Computed values

HfZrNiGeSi (Cm) was studied in DFT-r2SCAN, where its calculated energy band gap equals 0.00 eV.

A (110)-oriented surface of ZrBi (P4/nmm) (11.2 Å film) was studied in DFT-PBEsol, where its calculated energy band gap equals 0.00 eV.

Within MGGAC, a (001) film of Zr3Sn (about 10 Å thick, with Pb for the outermost Sn) is found to have a calculated energy band gap of 0.00 eV.

MgCN2 (I-42d) was studied in MS1, where its calculated energy band gap equals 4.59 eV.

Ca3S5O (Imm2) was studied in DFT-HSE06, where its calculated energy band gap equals 1.97 eV.

Within DFT-HSE06, the (11-20) surface of Zr2TiVC4 (R3m) (6.3 Å film) is found to have a calculated energy band gap of 0.00 eV.

Measurements on bulk NbRh (phase not stated) find a band gap of 0 eV (a metal, no gap). A (010)-oriented surface of NbRh (P2_1/m) (13.6 Å film) was studied in HSE03, where its calculated energy band gap equals 0.00 eV.

A (101)-oriented surface of ordered Ta0.8Nb0.2Mo (P4/mmm) (9.4 Å film) was studied in DFT-r2SCAN, where its calculated energy band gap equals 0.00 eV.

Ga2AlP3 (C2) was studied in HSE06@PBE, where its calculated energy band gap equals 2.28 eV.

Within DFT-HSE06, a (110)-oriented surface of PdAl4Si (I4_1/amd) (10.5 Å film) is found to have a calculated energy band gap of 0.00 eV.

Within DFT-HSE06, the (110) surface of MgSc3Au2 (P4/mmm) (9.7 Å film) is found to have a calculated energy band gap of 0.00 eV.

Within HSEsol+SOC, Bi2VSbO8 (I-4) is found to have a calculated energy band gap of 3.18 eV.

Within r2SCAN0, Ba4ZnHgAsP3 (P1) is found to have a calculated energy band gap of 1.81 eV.

Within HISS, Zr4FeGa (P4/mcc) is found to have a calculated energy band gap of 0.00 eV.

Ru2CoAl3 (P4/mmm) was studied in r2SCAN+SOC, where its calculated energy band gap equals 0.00 eV.

Within DFT-r2SCAN, a (0001)-oriented surface of Sc6Sn2O (P-3m1) (20.4 Å film) is found to have a calculated energy band gap of 0.00 eV.

The (11-20) surface of BaNiCu2 (R3m) (10.4 Å film) was studied in MS0, where its calculated energy band gap equals 0.00 eV.

A (001) film of BaSnCuSe3 (about 9 Å thick (on the ordered crystal's own axes), with Te for the outermost Se) was studied in DFT-PBEsol, where its calculated energy band gap equals 0.00 eV.

Ni2Pt2Al3Si5 (Fmm2) was studied in N12-SX, where its calculated energy band gap equals 0.00 eV.

A (11-20)-oriented surface of RbLi2SbBr6 (R-3) (10.3 Å film) was studied in DFT-PBEsol, where its calculated energy band gap equals 2.62 eV.

SnC2N4 (Pn-3m) was studied in B3PW91, where its calculated energy band gap equals 5.64 eV.

Within DFT-HSE06, the (010) surface of Nb2WRuO8 (Cmmm) (10.3 Å film) is found to have a calculated energy band gap of 0.00 eV.

Measurements on bulk CdSe (zincblende, F-43m) find a band gap of 1.7 eV (300 K). Within PBE0@PBE, a (110)-oriented surface of zinc blende cadmium selenide (F-43m) (4.3 Å film) is found to have a calculated energy band gap of 3.44 eV.

Within DFT-PBEsol, the (100) surface of BaCaCdSb2 (Cmc21) (4.7 Å film) is found to have a calculated energy band gap of 0.91 eV.

CuCd2AlSe4 (I-4) was studied in WC, where its calculated energy band gap equals 0.36 eV.

Within DFT-HSE06, the (100) surface of Cu2InAlSe4 (I-42m) (5.7 Å film) is found to have a calculated energy band gap of 1.72 eV.

As measured, MoSe1.5Te0.5 (alloy, P63/mmc) has an optical gap of 1.42 eV (1 layer, photoluminescence peak). ordered MoSe1.5Te0.5 (P2/m) was studied in HSE12s, where its calculated energy band gap equals 1.13 eV.

Measurements on VSi2 (P6222) find a band gap of 0 eV (a metal, no gap). Within DFT-r2SCAN, C40 vanadium disilicide is found to have a calculated energy band gap of 0.00 eV.

A (11-20)-oriented surface of Ta3Cu2Al3 (P3m1) (6.5 Å film) was studied in DFT-r2SCAN, where its calculated energy band gap equals 0.00 eV.

Within DFT-HSE06, a (001)-oriented surface of Rh6Zn5B (Immm) (18.4 Å film) is found to have a calculated energy band gap of 0.00 eV.

A (110)-oriented surface of Ca2Mg3Y (P4/mmm) (10.8 Å film) was studied in HISS, where its calculated energy band gap equals 0.00 eV.

Within DFT-r2SCAN, the (10-10) surface of hR24-WB3 (R-3m) (4.5 Å film) is found to have a calculated energy band gap of 0.00 eV.